Simulation summary

Task: estimate the GGA-PBEsol result for trigonal GaAlAs2 [P3m1] (at 2 GPa).
Answer: mean atomic volume 22.4 Å3/atom

Task: estimate the HSE06@PBE result for rhombohedral WTe2 [R3m].
Answer: calculated bandgap 1.24 eV
When WTe2 (1T' monolayer, Pmn21) is measured, the band gap is 0.06 eV (monolayer, film, doped, ARPES).

Q: What does r²SCAN give for tetragonal NbSiC2 [P-4m2]?
A: The DOS within ~0.2 eV of EF is 0.648 states/eV per atom, the mean Fermi velocity ⟨vF⟩ is 3.533 10⁵ m/s, the isotropically averaged Drude plasma energy is 4.694 eV, the ωp (basal plane) is 5.043 eV, the Drude plasma energy ħω_p along the c axis is 3.903 eV and the mean ρ0 × λ over crystal directions is 9.694 10⁻¹⁶ Ω m².

Task: estimate the GGA-PBEsol result for Ti2TaC3 [P-3m1].
Answer: enthalpy of formation -0.89 eV/atom